Simulation summary

Within WC, Hf2N2Se in Immm is found to have a cell volume per atom of 17 Å3/atom.
Within PBEsol, Sr2Ru in Fm-3m is found to have a cell volume per atom of 30 Å3/atom.
Within optPBE-vdW, Rb3LuCl6 in R-3 is found to have a cell volume per atom of 34 Å3/atom.
Within optB86b-vdW, RePt2 in Cmcm is found to have a cell volume per atom of 15 Å3/atom.
Zn3Se2Te in Imm2 (-3% biaxial strain in the (001) plane) was studied in PBEsol, where its cell volume per atom equals 23 Å3/atom.
LiBeP in P-6m2 was studied in PBEsol, where its cell volume per atom equals 12 Å3/atom. Experiment gives LiBeP (P4/nmm) a volume of 13.15 Å³/atom (diffraction).
Within r2SCAN, Ga2AlInP4 in Cm is found to have a cell volume per atom of 22 Å3/atom.
Within r2SCAN, InTaF6 in Fm-3m is found to have a cell volume per atom of 26 Å3/atom.